Simulation summary

[SevenNet-l3i5 (machine-learned potential)] BiRuFe2O6 (R3, #146): elastic constant C44 = 39.29 GPa
[EAM (force field)] Ni3Pd (P-3m1, #164): elastic constant C44 = 42.45 GPa
[MACE-MPA-0 (machine-learned potential)] ordered EuS0.5Te0.5 (P4/mmm, #123): elastic constant C44 = 19.24 GPa, Poisson's ratio (Hill average) = 0.237, longitudinal speed of sound in a polycrystal = 3.504 km/s, transverse speed of sound in a polycrystal = 2.058 km/s, elastic Debye temperature = 217.4 K
[SevenNet-l3i5 (machine-learned potential)] Li2TiMoO6 (R-3, #148): elastic constant C44 = 82.95 GPa, Poisson's ratio (Hill average) = 0.267, longitudinal speed of sound in a polycrystal = 7.676 km/s, transverse speed of sound in a polycrystal = 4.330 km/s, elastic Debye temperature = 658.3 K
[PET-MAD-S 1.6 (machine-learned potential)] CaGeMoO6 (P312), on the lattice of SrGeMoO6: elastic constant C44 = 23.49 GPa, Poisson's ratio (Hill average) = 0.301, longitudinal speed of sound in a polycrystal = 5.646 km/s, transverse speed of sound in a polycrystal = 3.010 km/s, elastic Debye temperature = 422.3 K
[SevenNet-0 (machine-learned potential)] Mg6Cd2CN (P4/mmm, #123): elastic constant C44 = 26.62 GPa, Poisson's ratio (Hill average) = 0.326, longitudinal speed of sound in a polycrystal = 5.211 km/s, transverse speed of sound in a polycrystal = 2.650 km/s, elastic Debye temperature = 340.4 K
[MACE-MPA-0 (machine-learned potential)] LiBS2 (I-42d): elastic constant C44 = 54.14 GPa, Poisson's ratio (Hill average) = 0.289, longitudinal speed of sound in a polycrystal = 7.593 km/s, transverse speed of sound in a polycrystal = 4.134 km/s, elastic Debye temperature = 558.5 K
[DFT (r2SCAN)] Au: elastic constant C44 = 26.07 GPa, Poisson's ratio (Hill average) = 0.443, longitudinal speed of sound in a polycrystal = 3.104 km/s, transverse speed of sound in a polycrystal = 0.993 km/s, elastic Debye temperature = 129.5 K; vs measured: C44 42 GPa (cubic, single crystal, 296.5 K), Poisson's ratio 0.42 (hard drawn), longitudinal speed of sound 3240 m/s, or 3.24 km/s (293 K, hard-drawn), transverse speed of sound 1.2 km/s (polycrystal, 295 K), Debye temperature 175 K (resistivity, electrical conductivity)